CsCl-type CaHg by phonons alone in PBEsol, at 300 K => electron mean free path λ (300 K) 9.8 nm
Li₂MgGeS₄ (space group P4̄2m, tetragonal) by r2SCAN => volume 26.9 Å^3/atom
Mn₂O₃ (space group R3̄, rhombohedral) by r2SCAN+U => maximum on-site magnetic moment 4.06 Bohr magnetons, saturation magnetization 0.00 T, energy change from FM to the most stable non-FM ordering -18 meV per magnetic atom; vs observed: Mn2O3 (Pbca): ordered moment = 3.5 μB (for Mn, 2 K, neutron powder diffraction)
HfCuGe₂ (space group P4/nmm, tetragonal) by r2SCAN => theoretical density 9.97 g/cm3, E_compound − E_competing phases -3 meV/atom, cohesive energy per atom 4.92 eV per atom, electronic density of states at the Fermi level N(EF) 0.36 per eV per atom